Computed values

DFT (PBEsol) gives MgZnO2 in R-3m (+1% uniaxial strain along [11-20]) an energy relative to the unstrained structure of 0.657 meV per atom and a uniaxial stress (+ tensile, − compressive) of 2.386 GPa.
DFT (PBEsol) predicts that MgCu2 in Fd-3m has a DOS within ~0.2 eV of E_F of 0.408 states/eV per atom and a melting point of 1175 K. Measurements on MgCu2 (Fd-3m) find a melting point of 819 °C (thermal analysis).
r2SCAN meta-GGA predicts that WMoSTe3 in Imm2 (-1% biaxial strain in the (010) plane) has a calculated direct gap E_g,dir of 0.530 eV.
DFT-LDA predicts that SrMgCuBi2 in P3m1 has a DOS within ~0.2 eV of E_F of 0.445 states/eV per atom.
DFT (PBE) gives C15 TaCo2 in Fd-3m, No. 227 (+1.2% [001] uniaxial strain) a theoretical density of 12.95 g/cc, a mean nearest-neighbor separation of 2.509 Å, a smallest first-neighbour distance of cobalt of 2.372 Å, a longest Co bond length in the first coordination shell of 2.390 Å and a ⟨ε_⊥⟩ of -0.365 %. In experiments on unstrained TaCo2 (α, MgZn2 type, P63/mmc), the density is 12.73 g/cm³ (X-ray density, X-ray diffraction).
DFT (PBEsol) gives Co2 Fe1 in P-6m2, No. 187 (external pressure of 8 GPa) (remark: doubtful: a reported test of magnetic order or of stability may not show what is said of it) a total magnetic moment per atom of 0.56 Bohr magnetons per atom.
PET-OMAD-S (machine-learned potential) predicts that Ge1 O2 in C2/c, No. 15 has a V/N of 15.9 Å3/atom. Experiment gives Ge1 O2 (P42/mnm) a volume of 9.23 Å³/atom (diffraction).
GFN1-xTB (tight binding) gives Co3Ni2Si10 in Immm (-1% biaxial strain in the (100) plane) an energy relative to the unstrained structure of 1.623 meV per atom and a half-trace of the in-plane stress tensor (compression negative) of -1.875 GPa.
DFT (PBEsol) gives Ga3PAs2 in Imm2 a length of lattice vector a of 3.952 Å, a b-axis length of 11.85 Å, a c lattice constant of 5.579 Å, a theoretical density of 4.960 g/cc and a mean nearest-neighbor separation of 2.388 Å.
PET-MAD-S 1.6 (machine-learned potential) predicts that zinc-blende HgSe (biaxially strained by -2.4% in the (111) plane) has a lowest zone-center optical phonon frequency (negative if imaginary) of 115.5 cm^-1.
DFT (PBEsol) predicts that La2 O1 Se2 in P2_1/c, No. 14 (biaxially strained by +1.6% in the (001) plane) has an energy relative to the unstrained structure of 4.517 meV per atom and a half-trace of the in-plane stress tensor (compression negative) of 1.910 GPa.
DFT (PBE) predicts that tetragonal ZrO2 ([110]–[001] shear strain: +3.38%) has an energy relative to the unstrained structure of 0.336 meV per atom and a τ of 0.324 GPa.